Computed values

SnGeCr2Te6, two-dimensional crystal by LDA => largest local spin magnetic moment μ_spin 2.701 μ_B
B1 MgO, (110)-oriented surface, slab thickness = 22.3 Å by HSE06 => computed E_gap 3.55 eV [measured: bulk MgO (Fm-3m): band gap = 7.83 eV]
alpha-cristobalite SiO2, (100)-oriented surface, slab thickness = 7.6 Å by non-SCC DFTB (tight binding) => surface energy σ 0.56 J/m^2 [measured: SiO2 (amorphous): mean surface energy = 0.26 J/m² (296 K, total surface energy (enthalpy), heat of solution)]
TlVC2 (space group R3m), neutral Tl interstitial, 28-atom cell, from the pure elements by SCAN (remark: doubtful: it includes the strain energy of another functional's geometry) => E_form 1.52 eV
orthorhombic ZnHgMg2O4 (space group Amm2, no. 38), (010)-oriented surface, slab thickness = 8.0 Å by PBE (remark: doubtful: the cells may differ in a second way, such as a distortion that only some of them made, so their differences needn't come from the stated change) => work function φ 5.43 eV
GaAlPSb (space group P2221) by revPBE => conduction-band effective mass 0.13 m0
tetragonal BiTaK4Sb2O12 (space group I4/mmm, no. 139) by PBEsol (remark: doubtful: it includes the strain energy of another functional's geometry) => energy of mixing ΔE_mix (reference states: K2TaSbO6 and K2BiSbO6, both in space group P4/mmm) -0.975 meV/atom
tetragonal ordered W0.875Mo0.125 (space group P-4m2, no. 115), neutral W on the Mo site, supercell of 32 atoms by PBEsol => density of electronic states g(E) within roughly 0.4 eV on either side of the Fermi level 0.462 states/eV per atom
orthorhombic Si2CGe (space group Pmn21, no. 31), (100)-oriented surface, slab thickness = 11.7 Å by PBE (remark: doubtful) => work function φ 4.73 eV
hexagonal CaSeO4 (space group P6222, no. 180), neutral interstitial O, supercell of 36 atoms by HSE06@PBE => computed maximum gap around the Fermi energy 4.354 eV, computed gap between the highest occupied and lowest unoccupied levels 4.354 eV
InGaN2 (space group R-3m) by HSE06 => computed E_gap 1.70 eV [measured: In0.5Ga0.5N (alloy, wurtzite, P63mc): band gap = 1.75 eV (film, 295 K, optical absorption)]
monoclinic Cd4SSeTe2 (space group Cm, no. 8), (010)-oriented surface, slab thickness = 4.4 Å by PBE => computed smallest valence-to-conduction band gap at the same k-point 2.116 eV